r2SCAN gives TiNbAu in No. 11 a volume of 17 Å³ per atom.

r2SCAN gives Rh2PdZn3 in P4/mmm a volume of 13 Å³ per atom.

r2SCAN gives Fr$_{2}$GdF$_{6}$ in No. 189 a volume of 20 Å³ per atom.

r2SCAN gives Ca$_{3}$B$_{2}$S$_{6}$ in No. 15 a volume of 21 Å³ per atom.

r²SCAN+rVV10 gives TlCaSbI$_{6}$ in No. 149 a volume of 44 Å³ per atom.

r²SCAN+U gives FrLiMoO$_{4}$ in No. 216 a volume of 22 Å³ per atom.

r2SCAN gives LuPd$_{5}$P in No. 123 a volume of 16 Å³ per atom.

r²SCAN+rVV10 predicts that Tl$_{2}$PrSmS$_{4}$ in No. 10 has a volume of 27 Å³ per atom.

r2SCAN predicts that Sc$_{4}$RhCu$_{2}$Zn in No. 166 has a volume of 17 Å³ per atom.

r²SCAN+U predicts that NiPtF$_{6}$ in No. 163 has a volume of 12 Å³ per atom. In experiments on NiPtF6 (R-3), the volume is 12.00 Å³/atom (diffraction).

r2SCAN predicts that ScZr2Al in P4/mmm has a volume of 21 Å³ per atom.

r²SCAN+U+rVV10 gives NiFeBr$_{6}$ in No. 12 a volume of 27 Å³ per atom.

r2SCAN gives VW4Ir5 in P4/mmm a volume of 15 Å³ per atom.

r2SCAN gives Pd$_{12}$Cu$_{6}$Bi in No. 148 a volume of 14 Å³ per atom.

r2SCAN gives platinum monogermanide in No. 12 a volume of 17 Å³ per atom. In experiments on PtGe (Pnma), the volume is 16.14 Å³/atom (diffraction).

r2SCAN gives SrPt$_{5}$Ge$_{3}$ in No. 63 a volume of 18 Å³ per atom.

r²SCAN+U predicts that ZnFeO$_{3}$ in No. 2 has a volume of 10 Å³ per atom.

r2SCAN gives barium hafnium sulfide in No. 127 a volume of 25 Å³ per atom.

r²SCAN+rVV10 gives Na$_{6}$Br$_{5}$Cl in No. 12 a volume of 25 Å³ per atom.

r²SCAN+rVV10 gives C18H18N4O4 in P-1 a volume of 9 Å³ per atom. As measured, it has a volume of 9.10 Å³/atom (150 K, diffraction).

r2SCAN predicts that Sc$_{3}$Zr$_{2}$ in No. 15 has a volume of 24 Å³ per atom.

r2SCAN predicts that Zr5Ge3Si in P63/mcm has a volume of 19 Å³ per atom.

r2SCAN predicts that AgTi$_{4}$Se$_{8}$ in No. 166 has a volume of 24 Å³ per atom.

r2SCAN gives Co$_{7}$Ge$_{4}$ in No. 187 a volume of 12 Å³ per atom.